Fe2Ni9Cu (P4/mmm, no. 123) | GGA-PBEsol | density of states within about 0.4 eV of the Fermi level 0.913 states/eV per atom | spin polarisation near the Fermi level -54.88 % | largest spin moment on one atom 2.794 μB
BaAlGeH (P3m1), +1.5% uniaxial strain along [0001], other dimensions held | GGA-PBEsol (remark: without LO-TO splitting) | top optical phonon 1240 cm⁻¹ [experimental value: unstrained BaAlGeH (P3m1): highest zone-centre phonon = 1250 cm⁻¹ (powder, infrared and inelastic neutron scattering)]
Ca2Ga2O5 (Ima2), +1% biaxial strain in the (001) plane | r²SCAN | calculated band gap 2.71 eV
rock salt CdS (Fm-3m, no. 225), +1.2% equibiaxial strain in (111) | HSE | volume 20.6 Å³ per atom [experimental value: unstrained CdS (F-43m): volume = 24.81 Å³/atom (diffraction)]
SrPtO3 (Imma, no. 74) | LAK (remark: doubtful: it includes the strain energy of another functional's geometry) | energy of formation -1.74 eV per atom
trigonal Se, +4.5% strain applied along the [11-20] axis | MS2 | mean electron mass 0.26 electron masses
WPt2Co (Cmcm), at 6 GPa | LDA | net moment 0.06 μB per atom
Na2HCl (P4/mmm, no. 123) | HSE (remark: doubtful) | mean electron mass 0.43 electron masses
Na3K3Zn2NiO6 (P31m, no. 157) | HSE | largest spin moment on one atom 1.874 μB
CaIn2Sb (P4/mmm), at 1.5 GPa | HSE | calculated band gap 0.00 eV
Na2PbSiSe4 (I-42m, no. 121) | HSE | calculated band gap 1.27 eV
Sr4Rh3P (Pmm2) | GGA-PBEsol | bulk modulus 48 GPa
HfZrI4Cl2 (C2, no. 5), +2% equibiaxial strain in (001) | HSE06+D3(BJ) | calculated smallest direct gap 0.750 eV
La2FeRhO6 (R-3, no. 148) | GGA-PBEsol (remark: doubtful) | hole mass (harmonic mean over directions) 0.986 m_e
LaCoBi2 (P4/nmm, no. 129) | WC (remark: doubtful: it includes the strain energy of another functional's geometry) | energy of formation -0.44 eV per atom
Sn2S3Te (P3m1, no. 156) | r²SCAN+rVV10 | density of states within about 0.2 eV of the Fermi level 0.200 states/eV per atom
Mo3S4Se2 (P3m1, no. 156) | r²SCAN+D3(BJ) | energy of formation -0.93 eV per atom
InGaSSe, free-standing 2D crystal | HSE06@PBE | ionization potential 5.87 eV
RuAg3Co2 (P3m1, no. 156), in the unit cell of RuNi3Co2 | PBEsol+DMFT | largest lasting moment of a d shell in the paramagnet 0.603 μB | largest instantaneous moment of a d shell 1.532 μB | mass enhancement of the quasiparticles 1.716
LaNiO3 (R-3c, no. 167), -1.2% strain applied along the [1-100] axis | PBEsol+DMFT | largest lasting moment of a d shell in the paramagnet 0.541 μB | largest instantaneous moment of a d shell 1.343 μB
Ta7Ni (I4/mmm) | PET-OMat-S (machine-learned potential) | elastic constant C44 44.08 GPa | Poisson's ratio (Hill average) 0.388 | longitudinal speed of sound in a polycrystal 4.000 km/s | transverse speed of sound in a polycrystal 1.710 km/s | elastic Debye temperature 222.0 K
W3Mo2 (Fmmm, no. 69) | GGA-PBEsol | density of states within about 0.2 eV of the Fermi level 0.531 states/eV per atom
Rb2K2CdBi2 (R-3m, no. 166) | MACE-MPA-0 (machine-learned potential) | energy of formation -0.34 eV per atom
V4WIr5 (P4/mmm, no. 123) | rMS-RPBEl | density of states within about 0.2 eV of the Fermi level 0.935 states/eV per atom